Simulation summary

Nb3MoRu5Co3 (space group Pmm2) (+1% uniaxial strain along [001]) was studied in PBE, where its unit-cell parameter a equals 3.744 angstrom, its b lattice parameter equals 3.820 angstrom, its length of lattice vector c equals 11.85 angstrom, its density ρ equals 10.35 g cm⁻³, its mean distance to the closest neighbouring atom equals 2.643 angstrom and its shortest center-to-vertex distance in the Nb coordination polyhedron equals 2.580 angstrom.
cubic GeTe (space group Fm-3m) was studied in PBEsol, where its unit-cell parameter a equals 5.902 angstrom, its density ρ equals 6.468 g cm⁻³ and its mean distance to the closest neighbouring atom equals 2.951 angstrom. In the lab, it shows a = 6.02 Å (cubic) and a density of 5.97 g/cm³ (NaCl type, solid at the melting point).
MoGeSi (space group I4mm) was studied in PBEsol, where its unit-cell parameter a equals 3.246 angstrom, its length of lattice vector c equals 8.011 angstrom, its density ρ equals 7.736 g cm⁻³ and its mean distance to the closest neighbouring atom equals 2.619 angstrom.
monoclinic ordered In$_{0.5}$Ga$_{0.25}$Al$_{0.25}$N (space group Pm) (+2% [010] uniaxial strain) was studied in r²SCAN, where its unit-cell parameter a equals 5.461 angstrom, its b lattice parameter equals 3.403 angstrom, its length of lattice vector c equals 5.739 angstrom, its density ρ equals 5.954 g cm⁻³, its mean distance to the closest neighbouring atom equals 1.968 angstrom and its shortest center-to-vertex distance in the Al coordination polyhedron equals 1.862 angstrom.
monoclinic ordered Hf$_{0.5}$Ti$_{0.5}$NbO$_4$ (space group Pm) (under 8 GPa) was studied in r²SCAN, where its unit-cell parameter a equals 4.757 angstrom, its b lattice parameter equals 3.012 angstrom, its length of lattice vector c equals 9.450 angstrom, its density ρ equals 6.623 g cm⁻³, its mean distance to the closest neighbouring atom equals 1.974 angstrom and its shortest center-to-vertex distance in the O coordination polyhedron equals 1.928 angstrom.
rhombohedral ordered In$_{0.5}$Al$_{0.5}$P$_{0.5}$As$_{0.5}$ (space group R3m) ((0001) biaxial strain, ε = -2%) was studied in PBEsol, where its unit-cell parameter a equals 3.993 angstrom, its length of lattice vector c equals 20.34 angstrom, its density ρ equals 4.394 g cm⁻³, its mean distance to the closest neighbouring atom equals 2.452 angstrom, its shortest center-to-vertex distance in the In coordination polyhedron equals 2.542 angstrom and its maximum distance from In to its first-shell neighbors equals 2.547 angstrom.
Within PBE, BNbO4 (space group I41/amd) is found to have a unit-cell parameter a of 6.291 angstrom, a length of lattice vector c of 5.505 angstrom, a density ρ of 5.113 g cm⁻³, a mean distance to the closest neighbouring atom of 1.576 angstrom, a shortest center-to-vertex distance in the B coordination polyhedron of 1.478 angstrom and a maximum distance from B to its first-shell neighbors of 1.478 angstrom. When it is measured, a = 6.214, c = 5.476 Å (zircon type) and the density is 5.27 g/cm³ (zircon type, X-ray density).
Within PBE, In5GaN6 (space group P3m1) is found to have a unit-cell parameter a of 3.524 angstrom, a length of lattice vector c of 17.16 angstrom, a density ρ of 6.548 g cm⁻³, a mean distance to the closest neighbouring atom of 2.126 angstrom, a shortest center-to-vertex distance in the In coordination polyhedron of 2.161 angstrom and a maximum distance from In to its first-shell neighbors of 2.206 angstrom.
Within PBE, KCuZrS3 (space group Cmcm) is found to have a unit-cell parameter a of 3.761 angstrom, a b lattice parameter of 14.31 angstrom, a length of lattice vector c of 9.816 angstrom, a density ρ of 3.646 g cm⁻³ and a mean distance to the closest neighbouring atom of 2.502 angstrom. As measured, it has a = 3.73, b = 13.915, c = 9.754 Å (single crystal, 113 K, single-crystal X-ray diffraction, on the paper's own axes).
tetragonal CSi$_3$ (space group P$\bar{4}$m2) (under 9 GPa) was studied in PBE, where its unit-cell parameter a equals 3.361 angstrom, its length of lattice vector c equals 4.939 angstrom, its density ρ equals 2.865 g cm⁻³, its mean distance to the closest neighbouring atom equals 2.021 angstrom, its shortest center-to-vertex distance in the Si coordination polyhedron equals 1.946 angstrom and its maximum distance from Si to its first-shell neighbors equals 2.244 angstrom.
Within PBE+U, hexagonal KV$_3$Ge$_2$O$_9$ (space group P6$_3$/mmc) is found to have a unit-cell parameter a of 5.995 angstrom and a length of lattice vector c of 13.81 angstrom.
monoclinic ZrS$_2$ (space group P2$_1$/c) was studied in PBEsol, where its unit-cell parameter a equals 6.043 angstrom, its b lattice parameter equals 6.346 angstrom, its length of lattice vector c equals 6.299 angstrom, its density ρ equals 4.328 g cm⁻³, its mean distance to the closest neighbouring atom equals 2.521 angstrom and its conventional-cell β equals 99.28 deg. Experimentally, ZrS2 (C6 (CdI2 type), P-3m1) has a density of 3.87 g/cm³ (298 K).
Within PBE, monoclinic YNbPtZn (space group Pm) ((001) biaxial strain, ε = -0.5%) is found to have a unit-cell parameter a of 3.394 angstrom, a b lattice parameter of 4.435 angstrom, a length of lattice vector c of 5.285 angstrom, a density ρ of 9.438 g cm⁻³, a mean distance to the closest neighbouring atom of 2.701 angstrom and a shortest center-to-vertex distance in the Nb coordination polyhedron of 2.634 angstrom.
Within PBE, tetragonal In$_3$PSb$_2$ (space group I4/mmm) is found to have a unit-cell parameter a of 4.214 angstrom, a length of lattice vector c of 17.97 angstrom, a density ρ of 6.442 g cm⁻³ and a mean distance to the closest neighbouring atom of 2.846 angstrom.
Within PBE, tetragonal YInN$_2$ (space group P4/mmm) is found to have a unit-cell parameter a of 3.405 angstrom, a length of lattice vector c of 4.814 angstrom, a density ρ of 6.897 g cm⁻³, a mean distance to the closest neighbouring atom of 2.407 angstrom, a shortest center-to-vertex distance in the Y coordination polyhedron of 2.407 angstrom and a maximum distance from Y to its first-shell neighbors of 2.407 angstrom.
Within PBE, parkerite-type Pd$_3$Bi$_2$Se$_2$ ((100) biaxial strain, ε = -1%) is found to have a unit-cell parameter a of 12.00 angstrom, a b lattice parameter of 8.483 angstrom, a length of lattice vector c of 8.451 angstrom, a density ρ of 9.437 g cm⁻³, a mean distance to the closest neighbouring atom of 2.589 angstrom and a shortest center-to-vertex distance in the Se coordination polyhedron of 2.480 angstrom. In experiments on Pd3Bi2Se2 (C2/m), a = 11.748, b = 8.433, c = 8.422 Å (293 K, X-ray powder diffraction, on the paper's own axes).
Within PBE, tetragonal Tl$_2$Ba$_2$CuO$_6$ (space group I4/mmm) (+4.5% [110] uniaxial strain) is found to have a unit-cell parameter a of 3.975 angstrom, a length of lattice vector c of 23.52 angstrom, a density ρ of 7.546 g cm⁻³, a mean distance to the closest neighbouring atom of 2.146 angstrom, a shortest center-to-vertex distance in the Cu coordination polyhedron of 1.987 angstrom and a maximum distance from Cu to its first-shell neighbors of 1.987 angstrom. As measured, unstrained Tl2Ba2CuO6 (I4/mmm) has a density of 8.06 g/cm³. As measured, unstrained Tl2Ba2CuO6 (Tl-2201, tetragonal, I4/mmm) has a = 3.872, c = 23.15 Å (polycrystal, in multiphase sample, Tl-deficient, XRD).
Within r²SCAN, monoclinic LiBO$_2$ (space group P2$_1$/c) is found to have a unit-cell parameter a of 5.836 angstrom, a b lattice parameter of 4.357 angstrom, a length of lattice vector c of 6.368 angstrom, a density ρ of 2.261 g cm⁻³, a mean distance to the closest neighbouring atom of 1.493 angstrom and a conventional-cell β of 115.5 deg. When LiBO2 (P21/c) is measured, a = 5.853, b = 4.346 Å (monoclinic, infinite BO2 chains, single crystal, P2_1/c setting, single-crystal XRD, on the paper's own axes) and the density is 2.18 g/cm³.
trigonal TaMoSSe$_3$ (space group P3m1) ((0001) biaxial strain, ε = +1%) was studied in PBE+D3(BJ), where its unit-cell parameter a equals 3.356 angstrom, its length of lattice vector c equals 12.45 angstrom, its density ρ equals 7.464 g cm⁻³, its mean distance to the closest neighbouring atom equals 2.525 angstrom, its shortest center-to-vertex distance in the Ta coordination polyhedron equals 2.464 angstrom and its maximum distance from Ta to its first-shell neighbors equals 2.596 angstrom.
monoclinic Hf$_4$Zr$_2$NbN$_7$ (space group C2/m) (+1.5% [001] uniaxial strain) was studied in PBE, where its unit-cell parameter a equals 14.00 angstrom, its b lattice parameter equals 3.193 angstrom, its length of lattice vector c equals 7.961 angstrom, its density ρ equals 10.97 g cm⁻³, its mean distance to the closest neighbouring atom equals 2.236 angstrom and its shortest center-to-vertex distance in the Zr coordination polyhedron equals 2.265 angstrom.
tetragonal Cd$_2$InSbO$_2$ (space group I4/mmm) (under 7.5 GPa) was studied in PBEsol, where its unit-cell parameter a equals 4.276 angstrom, its length of lattice vector c equals 11.24 angstrom, its density ρ equals 7.976 g cm⁻³, its mean distance to the closest neighbouring atom equals 2.321 angstrom, its shortest center-to-vertex distance in the Cd coordination polyhedron equals 2.240 angstrom and its maximum distance from Cd to its first-shell neighbors equals 2.240 angstrom.
monoclinic ordered Hg$_{0.5}$Zn$_{0.5}$S (space group Cm) ((010) biaxial strain, ε = -1.5%) was studied in r²SCAN, where its unit-cell parameter a equals 14.55 angstrom, its b lattice parameter equals 4.031 angstrom, its length of lattice vector c equals 9.478 angstrom, its density ρ equals 6.136 g cm⁻³, its mean distance to the closest neighbouring atom equals 2.395 angstrom and its shortest center-to-vertex distance in the S coordination polyhedron equals 2.329 angstrom.
rutile RuO$_2$ ((001) biaxial strain, ε = +2.4%) was studied in PBEsol, where its unit-cell parameter a equals 4.576 angstrom, its length of lattice vector c equals 3.034 angstrom, its density ρ equals 6.956 g cm⁻³, its mean distance to the closest neighbouring atom equals 1.963 angstrom, its shortest center-to-vertex distance in the O coordination polyhedron equals 1.963 angstrom and its maximum distance from O to its first-shell neighbors equals 1.980 angstrom. Experimentally, unstrained RuO2 (tetragonal, P42/mnm) has a density of 6970 kg/m³ (298 K). Experimentally, unstrained RuO2 (tetragonal, TiO2 type, P42/mnm) has a = 4.519, c = 3.116 Å.
orthorhombic BaMg$_{14}$Ga (space group Amm2) ((010) biaxial strain, ε = +0.5%) was studied in LDA, where its unit-cell parameter a equals 10.22 angstrom, its b lattice parameter equals 6.274 angstrom, its length of lattice vector c equals 11.65 angstrom, its density ρ equals 2.435 g cm⁻³, its mean distance to the closest neighbouring atom equals 3.027 angstrom and its shortest center-to-vertex distance in the Mg coordination polyhedron equals 2.813 angstrom.